Calculations on ReSTe (P-6m2) with r2SCAN+rVV10 yield a volume per atom of 21.3 Å^3/atom. In the lab, ReSTe (F-43m) shows a volume of 21.11 Å³/atom (296 K, diffraction).
With PET-OMAD-S (machine-learned potential), we obtain for YRu2GeP (I4mm) a volume per atom of 16.2 Å^3/atom.
With AM05, we obtain for AlB5P5As (Pm) (+2% uniaxial strain along [010]) (remark: doubtful: the gap is so narrow that the bands may be crossed or inverted) a theoretical band gap of 0.13 eV.
Calculations on Co2FeAl (Fm-3m) (-0.75% uniaxial strain along [111]) with optB88-vdW yield a theoretical band gap of 0.00 eV.
Calculations on Y2ScRh3Ni3In3 (Imm2) (-0.5% biaxial strain in the (010) plane) with rev-vdW-DF2 yield a density of electronic states g(E) within roughly 0.4 eV on either side of the Fermi level of 0.656 states/eV per atom.
Calculations on LiCu3TiTe4 (P-43m) with HLE16 yield an average electronic part of the relative permittivity of 7.010, a directionally averaged long-wavelength refractive index of 2.648 and a n_e − n_o of 0.000.
Calculations on BaAuAgSnGe (C2) with PET-OMat-S (machine-learned potential) yield a volume per atom of 25.5 Å^3/atom.
Calculations on PbZn3Se2Te2 (Amm2) (on the lattice of PbCd3Se2Te2) with r2SCAN (remark: without LO-TO splitting) yield a highest-frequency Γ mode without LO–TO splitting of 162 cm⁻¹.
With LDA, we obtain for hexagonal zirconium monoxide (P-62m) (+1.6% uniaxial strain along [1-100], other dimensions held) a density of electronic states g(E) within roughly 0.2 eV on either side of the Fermi level of 0.067 states/eV per atom.
With r2SCAN, we obtain for ordered Mg0.5Hg0.5SnS2 (P2/m) a theoretical band gap of 0.00 eV.
Calculations on Zr2Ru3In (P4/mmm) with PET-MAD-S 1.6 (machine-learned potential) (remark: without LO-TO splitting) yield a highest-frequency Γ mode without LO–TO splitting of 259 cm⁻¹.
Calculations on Co2GaGe2 (P-3m1) with r2SCAN yield a density of electronic states g(E) within roughly 0.2 eV on either side of the Fermi level of 0.326 states/eV per atom, an orientationally averaged unscreened plasma frequency of 4.003 eV, a bare in-plane plasma frequency ω_p,ab of 4.372 eV, a Drude plasma energy ħω_p along the c axis of 3.139 eV, a (ρλ)_avg over directions of 16.57 10⁻¹⁶ Ω m² and a product of resistivity and electron mean free path in the ab plane of 13.72 10⁻¹⁶ Ω m².
With AM05, we obtain for In3BPSb3 (R3m) (on the lattice of In3BAsSb3) a density of electronic states g(E) within roughly 0.2 eV on either side of the Fermi level of 0.088 states/eV per atom.
Calculations on ordered KIn0.5Ga0.5H2 (Amm2) with HSE06 yield a formation energy from the elements of -0.21 eV per atom.
With r2SCAN, we obtain for In5GaP6 (P-4m2) a directionally averaged hole effective mass (harmonic mean) of 0.183 mₑ.
Calculations on RbLaF4 (P4/mmm) with AM05 yield a volume per atom of 18.3 Å^3/atom. Measurements on RbLaF4 (Pnma) find a volume of 16.84 Å³/atom (295 K, diffraction).
With PBEsol, we obtain for barium trisulfide (BaS3) (Cmcm) a Debye temperature (elastic) of 185.2 K.
With HSE06, we obtain for ordered CuScS0.5Te1.5 (C2) a theoretical band gap of 0.43 eV.
With HSE06, we obtain for Zn2Ga2O5 (R3m) a m_e* of 0.26 mₑ.
Calculations on Ni5Al3 (Cmmm) (+1% biaxial strain in the (010) plane) with EAM (force field) (remark: without LO-TO splitting) yield a highest-frequency Γ mode without LO–TO splitting of 401 cm⁻¹.
Calculations on BaPbSn2F8 (Imm2) with PBEsol yield a directionally averaged hole effective mass (harmonic mean) of 2.250 mₑ, an arithmetic mean of the Voigt and Reuss shear moduli of 17.25 GPa, a VRH-averaged elastic modulus E of 45.63 GPa, a maximum phonon frequency at Γ (simulation cell) of 344.6 cm⁻¹, a BaSnF4–PbSnF4 mixing energy (Amm2 endmembers as reference) of 1.556 meV per atom and a Poisson's ratio (Voigt–Reuss–Hill average) of 0.323.
With MACE-MPA-0 (machine-learned potential), we obtain for PtCd2In (P4/mmm) a volume per atom of 19.7 Å^3/atom.
With PBEsol, we obtain for RuZn2Al6 (P-62m) a formation energy from the elements of -0.19 eV per atom.
Calculations on ordered Mn3In0.5Ga0.5C (Fm-3m) with HSE06 yield a volume per atom of 14.7 Å^3/atom.